Calculations on Ru substituting for Hf in 1T-HfSe2 in P-3m1 (25% Ru) with DFT-HSE06 yield a calculated maximum gap around the Fermi energy of 0.298 eV, a total spin magnetic moment of the cell of 2 μ_B and a largest local magnetic moment (spin contribution) of 1.271 μ_B. Experiment gives undoped HfSe2 (1T octahedral layered, P-3m1) a band gap of 1.13 eV.